Simulation summary

r2SCAN0 gives CH$_{2}$O$_{2}$F$_{2}$·HF (P-1, No. 2) a theoretical band gap of 10.69 eV. DFT-HSE06 gives Si(BO3)F (R3) a theoretical band gap of 8.06 eV. DFT-r2SCAN gives RhIrB$_{2}$ (P-6m2, No. 187) a theoretical band gap of 0.00 eV. DFT-HSE06 gives B$_{3}$ON$_{2}$H (Cm, No. 8) a theoretical band gap of 6.25 eV. DFT-r2SCAN gives Sc$_{2}$FeCu (Fm-3m, No. 225) a theoretical band gap of 0.00 eV. DFT-HSE06 gives beta-Ga2O3 (C2/m) a theoretical band gap of 4.17 eV. In experiments on it, the band gap is 4.8 eV (approximate). r2SCAN0 gives RbYHf2O6 (P2/m) a theoretical band gap of 6.12 eV. HSE06+D3 gives bismuth selenide (Bi$_{2}$Se$_{3}$) (C2/m, No. 12) a theoretical band gap of 0.85 eV. As measured, Bi2Se3 (quintuple-layer structure, R-3m) has a band gap of 0.3 eV (ARPES). GW (G0W0 from r2SCAN) predicts that MgBe$_{3}$GeN$_{4}$ (P3m1, No. 156) (start: r²SCAN) has a theoretical band gap of 3.23 eV. DFT-HSE06 predicts that Sr$_{2}$CdSb$_{2}$ (Cmc2$_{1}$, No. 36) has a theoretical band gap of 1.18 eV. DFT-r2SCAN gives Ba$_{3}$LaTi$_{4}$O$_{12}$ (Im-3m, No. 229) a theoretical band gap of 0.00 eV. DFT-r2SCAN predicts that CuZn$_{2}$Sb$_{2}$O$_{8}$ (C2/m, No. 12) has a theoretical band gap of 0.98 eV. DFT-r2SCAN predicts that Li$_{6}$Ni$_{3}$In$_{5}$GaO$_{15}$ (C2/c, No. 15) has a theoretical band gap of 2.08 eV. r2SCANh predicts that K$_{2}$CdGeSe$_{4}$ (I-42m, No. 121) has a theoretical band gap of 2.78 eV. G0W0 with spin-orbit coupling gives PbO2 (I4/m) a theoretical band gap of 1.40 eV. In experiments on PbO2 (β, P42/mnm), the optical gap is 1.7 eV. DFT-HSE06 predicts that Na$_{3}$Li$_{3}$Lu$_{4}$O$_{9}$ (R3m, No. 160) has a theoretical band gap of 3.02 eV.